According to DFT (PBEsol), Li2O (Fm-3m) (remark: doubtful) has an orientation-averaged phonon thermal conductivity at room temperature of 19.54 W/mK and an average lattice thermal conductivity of the isotopically pure crystal at room temperature of 20.14 W/mK.
According to DFT (PBEsol), cristobalite-like GeSe2 (I-42d) has a lowest zone-centre optic mode frequency (negative when imaginary) of 47.12 cm⁻¹, an orientation-averaged phonon thermal conductivity at room temperature of 1.940 W/mK, a κ_ph(300 K) perpendicular to the c axis of 1.627 W/mK, a c-axis lattice thermal conductivity at room temperature of 2.567 W/mK and an average lattice thermal conductivity of the isotopically pure crystal at room temperature of 1.984 W/mK.
According to revPBE, rhombohedral Ca2N (R-3m) ((0001) biaxial strain, ε = +1.5%) has a mean atomic volume of 24.9 A^3/atom. Measurements on unstrained Ca2N (R-3m) find a volume of 24.02 Å³/atom (298 K, diffraction).
According to DFT (PBE), rocksalt PbSe (remark: without LO-TO splitting) has a highest Γ-point phonon frequency of 31 cm⁻¹. Experimentally, PbSe (Fm-3m) has a zone-centre TO phonon of 44 cm⁻¹ (300 K).
According to DFT (PBEsol), AlScIn2N4 (I-4m2) (remark: doubtful) has an effective mass of electrons of 0.16 mₑ.
According to DFT (PBEsol), tetragonal ScInN2 (P4/mmm) (P = 3 GPa) (remark: doubtful) has a hole effective mass m_h* harmonically averaged over directions of 0.509 mₑ.
At the DFT-LDA level, D022 TiAl3 (I4/mmm) shows a mean atomic volume of 15.2 A^3/atom.
At the DFT (PBEsol) level, tetragonal TaNi3 (I4/mmm) (at the lattice parameters of TaGa3) shows an orientationally averaged ρλ figure of merit of 15.01 10⁻¹⁶ Ω m², a basal-plane resistivity scaling figure of merit (ρ_0λ) of 12.16 10⁻¹⁶ Ω m² and a ρ_0λ along c of 28.27 10⁻¹⁶ Ω m².